Relaxed structures from a DFT study of interstitial Na in Sb2S3 (Pnma)

They can include metastable forms and reference structures, such as a clean host or a free molecule. Learned potentials proposed many of the starting structures, and made any amorphous part.

A periodic cell (NaS36Sb24, charge -1), relaxed in DD-RSH-CAM:
61
Lattice="0 0 -11.2231 0 -11.4668 0 -11.522 0 0" pbc="T T T"
Sb -0.149 -10.478 -11.12
Sb -7.807 -10.31 -11.132
Sb -3.996 -10.178 -10.904
Sb -9.635 -7.018 -10.434
Sb -1.81 -6.987 -10.391
S -1.666 -1.403 -10.375
S -9.577 -1.474 -10.251
S -5.831 -1.565 -10.163
Sb -5.637 -5.786 -9.603
S -1.918 -9.213 -9.355
S -9.469 -9.157 -9.321
S -5.62 -9.082 -9.225
Sb -4.248 -3.194 -9.222
Sb -11.52 -2.558 -9.102
Sb -7.754 -2.55 -8.931
S -11.474 -6.354 -8.648
S -3.621 -6.2 -8.235
S -7.668 -6.008 -8.221
S -11.477 -0.599 -7.448
S -7.702 -0.556 -7.426
S -3.761 -0.548 -7.4
Sb -3.906 -8.498 -7.231
Sb -7.602 -8.268 -7.118
Sb -11.469 -8.332 -6.987
S -5.729 -3.39 -6.706
S -9.568 -3.463 -6.596
S -1.822 -3.451 -6.615
S -5.657 -7.429 -5.752
S -9.526 -7.255 -5.801
S -1.779 -7.297 -5.778
Sb -5.599 -1.109 -5.798
Sb -1.947 -1.138 -5.755
Sb -9.642 -1.182 -5.699
Sb -7.747 -4.546 -4.979
Sb -3.719 -4.522 -5.007
Sb -0.057 -4.593 -4.897
S -11.476 -10.155 -4.505
S -7.682 -10.149 -4.45
S -3.782 -10.165 -4.367
S -3.798 -2.269 -4.012
S -11.442 -2.364 -3.863
S -7.664 -2.36 -3.858
S -5.661 -5.051 -3.277
Sb -9.577 -9.054 -3.207
Sb -5.745 -9.128 -3.205
Sb -1.872 -9.014 -3.195
S -9.537 -5.278 -3.18
S -1.931 -5.139 -3.156
Sb -9.548 -3.248 -1.78
Sb -5.798 -3.057 -1.814
S -9.625 -11.02 -1.623
S -5.78 -10.983 -1.556
S -1.823 -10.984 -1.644
Sb -1.767 -3.092 -1.609
Na -5.762 -6.561 -1.193
S -7.839 -8.148 -1.003
S -3.651 -8.141 -0.978
S -11.483 -8.011 -0.768
S -7.559 -4.27 -0.477
S -11.476 -4.34 -0.415
S -3.77 -4.193 -0.417
